* B1 CHf: MS2 atomic volume 12.4 Å³ per atom
* 2H-SeZn: MACE-MPA-0 (machine-learned potential) atomic volume 23.8 Å³ per atom; vs expt.: volume = 22.39 Å³/atom (diffraction)
* AsGaInSb (R3m): PET-OMAD-S (machine-learned potential) atomic volume 28.6 Å³ per atom
* BInN4Sc2 (Cm), -1.5% (010) biaxial strain: RPBE (remark: doubtful: it relaxed to a cell whose proportions differ from the given one's by over 8%) atomic volume 14.8 Å³ per atom